DFT results

We ran rev-vdW-DF2 on GaBS2 in P-6m2 and found that its E_f is -0.45 eV/atom.
When HfAl₂SrO₆ in Imm2 (under biaxial strain of +3% in the (100) plane) is calculated with PET-OMat-S (machine-learned potential), the mean atomic volume is 11.1 A^3/atom.
Measurements on AlFeCo2 (Fm-3m) find a saturation moment per atom of 1.317 μB. When full-Heusler AlFeCo₂ is calculated with PBE+rVV10L, the total magnetic moment per atom is 1.25 μ_B/atom.
When SiC in Imm2 is calculated with PET-OMAD-S (machine-learned potential), the lowest ω_opt(Γ) (< 0 if imaginary) is 300.4 cm^-1.